Computed values

| crystal | space group | system | method | remark | result | experiment |
|---|---|---|---|---|---|---|
| Be5Se4S | R3m | - | r²SCAN+rVV10 | - | formation enthalpy -0.99 eV atom⁻¹ | - |
| Ta₈InSn | R3̄m, rhombohedral | - | r2SCAN | - | G 58 GPa; Young's modulus 158 GPa | - |
| BaTiV₂O₆ | Cmc2₁, orthorhombic | - | r²SCAN+U | - | maximum local magnetic moment 1.47 μ_B; saturation magnetization 0.00 T; energy by which FM order is favored over the best competing order -35 meV per magnetic atom | - |
| MgBe₅N₄ | P6₃mc, hexagonal | - | HSE06 | - | volume 7.2 Å³ per atom | - |
| ordered Sc₀.₅Al₀.₅N | Pna2₁, orthorhombic | - | DD-RSH-CAM | - | theoretical E_g 5.05 eV | - |
| Ba₂Ta₅Nb₁₀O₃₂ | P1, triclinic | gap: HSE06, wavelength: 248, period: 100, width: 30, height: 150 | r²SCAN, with independent particles | - | real part of the film's complex refractive index at 248 nm 2.89; optical constant k of the film at 248 nm 1.39 | - |
| Ti₂Nb₃MoC₆ | C2/m, monoclinic | - | r²SCAN with the coupling to phonons | - | electronic specific heat coefficient γ calculated with r2SCAN 21.48 mJ/(mol K²) | - |
| Mg₂TiO₃ | P31m, trigonal | - | HSE06 | - | theoretical lowest direct bandgap 1.39 eV | - |
| Zn₅BeSe₄Br₄ | P4̄2m, tetragonal | - | evGW0 | - | theoretical E_g 4.42 eV | - |
| Nb₃N₄ | Pm3̄m, cubic | - | r2SCAN | - | calculated density 7.04 g/cm^3; formation energy with respect to competing phases 139 meV per atom; cohesive energy 6.56 eV atom⁻¹; electronic DOS g(E_F) 0.24 per eV per atom | - |
| CuHg₂GaSe₄ | I4̄2m, tetragonal | - | HSE06 | - | net spin moment 0.00 μ_B/atom | - |
| CdZnSiSe4 | P222 | - | r²SCANh | - | theoretical E_g 2.35 eV | - |
| Cs₃AlO₃ | P2₁/c, monoclinic | temperature: 300 | Boltzmann equation in the hybrid HSE06 | - | mean phonon thermal conductivity at 300 K from Boltzmann transport with the HSE06 hybrid functional 0.49 W/(m·K); smallest principal value of the HSE06 BTE lattice thermal conductivity tensor at 300 K 0.36 W/(m·K); ratio of maximum to minimum directional lattice thermal conductivity at 300 K from the Boltzmann transport equation with HSE06 1.81; mean phonon Γ/ω (HSE06, 300 K) 6.8 %; proportion of κ_lat carried by interband phonon tunnelling at 300 K in HSE06 42 % | - |
| Sc8O | P-3m1 | - | r2SCAN | - | G 39 GPa; Young's modulus 99 GPa | - |
| Na₂CaMg₃Al₂S₈ | P1, triclinic | - | r²SCAN, of the electrons alone, at long wavelengths | - | birefringence magnitude 0.018; refractive index n 1.915 | - |
| Y₂Tc₃Rh | P6₃/mmc, hexagonal | - | PBEsol | - | calculated density 8.99 g/cm^3; formation energy with respect to competing phases 8 meV per atom; electronic DOS g(E_F) 0.64 per eV per atom | - |
| Cs₄BaSr₃Sb₃AsO₁₂ | P3, trigonal | - | r2SCAN | - | G 20 GPa; Young's modulus 49 GPa | - |
| K2SnSi3O9·H2O | P21/c | - | r2SCAN | - | DOS effective mass of electrons m_de 0.50 m0; valence-band DOS effective mass 10.55 m0; minimum energy separation to the next conduction band for states near the CBM 0.82 eV; minimum directional electron effective mass 0.47 m0; largest principal value of the conduction-band effective mass tensor 0.56 m0; energy separation between the CBM and the opposite-spin conduction band edge 0.00 eV | - |
| SrNi₂Ge(001) surface | Pmmn, orthorhombic | NM calculation | r2SCAN | - | surface energy per unit area 0.72 J m⁻² | - |
| Zn4Si10O23F2 | P1 | - | r2SCAN | - | G 27 GPa; Young's modulus 66 GPa | - |
| CaSc₄B₄ON₂ | P3m1, trigonal | - | r2SCAN | - | formation enthalpy -1.65 eV atom⁻¹ | - |
| Rb₂Er(SeO₃)F₃ | R3m, rhombohedral | - | HSE06 | 4f levels left out | theoretical lowest direct bandgap 6.46 eV | - |
| Ca₂ScIn₂GaO₈ | Pmc2₁, orthorhombic | wavelength: 193, thickness: 2000, diameter: 80, bias: 5, gap: HSE06, bands: semilocal | HSE06, with r²SCAN's spin-orbit correction | - | theoretical absorber energy bandgap (E_g) in the photodiode 4.29 eV | - |
| Mg2Si2C2O3 | P-3m1 | - | r2SCAN | - | G 147 GPa; Young's modulus 351 GPa | - |
| LiW2O6 | P42/mnm | - | r2SCAN | - | formation enthalpy -2.29 eV atom⁻¹ | - |
| Sr₂Y₃N₃H₄ | I4/mmm, tetragonal | - | r2SCAN | - | net spin moment 0.00 μ_B/atom | - |
| 2H-CuFeO2 | P63/mmc | double counting: following, bands: pbesol, kelvin: 600 | PBEsol+DMFT at 600 K with no U on the anions, paramagnetic | - | band gap of the paramagnetic state from DMFT 1.8 eV; maximum persistent local magnetic moment along one axis in the paramagnetic state (DMFT) 4.64 μ_B; highest DMFT-calculated instantaneous local moment along the quantization axis 4.67 μ_B | CuFeO2 (R-3m): optical gap 1.47 eV (at an unstated temperature) |
| K2SiC | Fd-3m | - | HSE06 | - | theoretical lowest direct bandgap 2.43 eV; calculated density 1.48 g/cm^3; formation energy with respect to competing phases 335 meV per atom | - |
| SrB₄O₇ | Pmn2₁, orthorhombic | - | HSE06 | - | theoretical lowest direct bandgap 9.59 eV; bandgap calculated with spin–orbit coupling (SOC) 9.22 eV | optical gap 10.33 eV (orthorhombic Pmn21, optical absorption edge) |
| PtSnS | Pca2₁, orthorhombic | - | r2SCAN | - | G 68 GPa; Young's modulus 172 GPa | - |
| Be₃Al₂Th₃O₁₂ | Ia3̄d, cubic | - | r2SCAN | - | bulk modulus B_0 195 GPa | - |
| VSbO₄ | I4₁/a, tetragonal | - | DD-r²SCANH with spin-orbit coupling | - | theoretical E_g 2.03 eV | - |